First-principles data

SnGe$_{11}$ in C222, (010) in-plane biaxial strain of -1.5% / DFT-PBEsol / volume 23 Å³/atom
RbLuTe$_2$ in P6$_3$/mmc / DFT-PBEsol / volume 35 Å³/atom
SiS$_2$ in C2 / SevenNet-0 (machine-learned potential) / volume 28 Å³/atom; vs experiment: SiS2 (I-42d): volume 21.34 Å³/atom (diffraction)
In$_2$GaAlAs$_4$ in R3m / GFN1-xTB (tight binding) / volume 25 Å³/atom
LiGaO$_2$ in P6$_3$/mmc / PET-MAD-S 1.6 (machine-learned potential) / volume 11 Å³/atom; vs experiment: LiGaO2 (Pna21): volume 10.75 Å³/atom (diffraction)
LaPb in I4$_1$/amd / DFT-PBEsol / volume 31 Å³/atom
C8H2Cl4O4 in C2/m, at 4.5 GPa / PET-OMat-S+D3(BJ) (machine-learned potential) / volume 12 Å³/atom
MnPt$_4$Pd$_3$ in I4/mmm / r²SCAN-L / volume 15 Å³/atom